Simulation summary

When TlGeGaF6 [P3, no. 143] is calculated with DFT (r2SCAN), the average volume per atom is 16.7 A^3/atom.

We ran DFT (r2SCAN) on NaBaSF [P4/nmm, no. 129] and found that its total (electronic + ionic) dielectric constant is 10.8.

We ran hybrid DFT (HSE06) on CSi3 [P-6m2, no. 187] ((0001) plane strained biaxially by +0.75%) and found that its lowest Γ-point phonon frequency excluding acoustic modes (imaginary reported as negative) is 86.00 cm⁻¹.

When Co4CdInGe4 [C2/m, no. 12] is calculated with hybrid DFT (HSE06), the DOS near EF (about ±0.4 eV) is 0.409 states/eV per atom.

When Sr2ZnO3 [Immm, no. 71] is calculated with vdW-DF-cx, the average volume per atom is 14.8 A^3/atom.

When AuGaSe2 [C2, no. 5] (lattice parameters set to AuInSe2 values) is calculated with GW (G0W0 from HSE06), the calculated band-gap energy is 1.27 eV.

We ran DFT (PBEsol) on LiC2N2Br [C2/m, no. 12] (remark: doubtful) and found that its electron effective mass m* is 1.47 mₑ.

When PdAuIn2 [P4/mmm, no. 123] (under an applied pressure of 10 GPa) is calculated with DFT (r2SCAN), the lowest Γ-point phonon frequency excluding acoustic modes (imaginary reported as negative) is 72.23 cm⁻¹.

We ran DFT (PBEsol) on Nb3C2P [P63/mmc, no. 194] and found that its elastic constant C33 is 429.9 GPa, its elastic constant C44 is 214.8 GPa, its Hill-averaged Poisson ratio is 0.251, its speed of sound (longitudinal, polycrystalline) is 8.034 km/s, its speed of sound (shear waves, polycrystal) is 4.631 km/s and its Debye temperature (elastic) is 660.1 K.

We ran DFT (r2SCAN) on In8PAs6Sb [R3m, no. 160] and found that its lowest Γ-point phonon frequency excluding acoustic modes (imaginary reported as negative) is 22.02 cm⁻¹, its isotropic average of the lattice thermal conductivity tensor at 300 K is 12.64 W/(m K), its lattice thermal conductivity perpendicular to the c axis at 300 K is 13.48 W/(m K), its lattice contribution to the c-axis thermal conductivity at 300 K is 10.97 W/(m K) and its lattice thermal conductivity (κxx + κyy + κzz)/3 at 300 K with one isotope per element is 12.68 W/(m K).

We ran DFT (r2SCAN) on ordered Mg3In0.5Al0.5 [Amm2, no. 38] (remark: doubtful) and found that its DOS near EF (about ±0.2 eV) is 0.453 states/eV per atom.

When indium fluoride (InF3) [R-3c, no. 167] is calculated with DFT (PBEsol), the compression modulus is 16 GPa.

When HfSn3S3Se5 [P3m1, no. 156] is calculated with DFT (LDA), the average volume per atom is 23.4 A^3/atom.

We ran DFT (r2SCAN) on Zr4CN3 [Pm, no. 6] (lattice parameters set to Nb4CN3 values) and found that its mean distance to the closest neighbouring atom is 2.058 angstrom and its average first-shell bond length around the Zr site is 2.170 angstrom.

When CaMg2Ni2 [I4/mmm, no. 139] is calculated with rMS-RPBEl, the E_f is -0.02 eV atom⁻¹.

When CsK2AgO2 [I4/mmm, no. 139] is calculated with PBEsol+D3 (remark: doubtful: it includes the strain energy of another functional's geometry), the E_f is -1.10 eV atom⁻¹.

When layered hexagonal MgMoN2 ((10-10) plane strained biaxially by -4.5%) is calculated with hybrid DFT (HSE06), the calculated band-gap energy is 1.18 eV.

When NaMgAsO4 [I-4, no. 82] (under an applied pressure of 5 GPa) is calculated with DFT (r2SCAN), the average volume per atom is 13.8 A^3/atom.

We ran SG4 on ScInS2 [R3m, no. 160] ((0001) plane strained biaxially by -3.6%) and found that its average volume per atom is 20.2 A^3/atom.

We ran LC-ωPBE on MgZnSn2As4 [I-4, no. 82] and found that its calculated minimum direct energy gap is 5.477 eV.

We ran SCAN+rVV10 on Ga2AlBN4 [P-42m, no. 111] and found that its electron effective mass m* is 0.28 mₑ.

When Ru5Cu [P-62m, no. 189] is calculated with PET-MAD-S 1.6 (machine-learned potential), the compression modulus is 267 GPa.

When Ti2MnFeRu4 [I4/mmm, no. 139] is calculated with PET-OMat-S (machine-learned potential), the elastic constant C44 is 109.5 GPa, the Hill-averaged Poisson ratio is 0.300, the speed of sound (longitudinal, polycrystalline) is 6.008 km/s, the speed of sound (shear waves, polycrystal) is 3.212 km/s and the Debye temperature (elastic) is 444.1 K.

When NbCo4Al5 [P4/mmm] is calculated with MACE-MPA-0 (machine-learned potential), the compression modulus is 187 GPa.

We ran DFT (r2SCAN) on SnSSe [P-3m1] (remark: doubtful: it includes the strain energy of another functional's geometry) and found that its E_f is -0.45 eV atom⁻¹.

We ran PBEsol0 on In4AlPAs4 [R3m] (-2% uniaxial strain along [11-20]) and found that its average volume per atom is 25.7 A^3/atom.

When Pt2Ge2TeS [P21, no. 4] (under an applied pressure of 5 GPa) is calculated with r2SCAN+SOC, the calculated band-gap energy is 0.43 eV.

When RbLiSe [P-6m2, no. 187] is calculated with DFT (PBEsol), the lattice parameter a is 4.385 angstrom, the unit-cell parameter c is 4.967 angstrom, the density ρ is 3.441 g cm⁻³ and the mean distance to the closest neighbouring atom is 2.870 angstrom.

We ran r2SCAN+D3(BJ)-ATM on CsRbO2 [C2221] and found that its E_f is -1.17 eV atom⁻¹.

We ran hybrid DFT (HSE06) on zinc orthotitanate (Zn2TiO4) [Imma, no. 74] and found that its E_f is -2.23 eV atom⁻¹. When Zn2TiO4 (Fd-3m) is measured, the formation enthalpy is -1650 kJ/mol (298 K, experimental value quoted from Kubaschewski's tables).

When V3Rh5 [Amm2, no. 38] is calculated with DFT (r2SCAN), the density ρ is 10.32 g cm⁻³, the mean distance to the closest neighbouring atom is 2.616 angstrom, the lattice parameter a is 4.291 angstrom, the unit cell dimension b is 5.395 angstrom, the unit-cell parameter c is 9.274 angstrom and the mean distance d_avg of the 12 nearest atoms from the V site is 2.666 angstrom. In the lab, V3Rh5 (Amm2) shows a = 4.32, b = 5.42, c = 9.276 Å (on the paper's own axes).

We ran HSE03 on Hf2TiRuN4 [P2/m, no. 10] and found that its DOS near EF (about ±0.2 eV) is 0.458 states/eV per atom.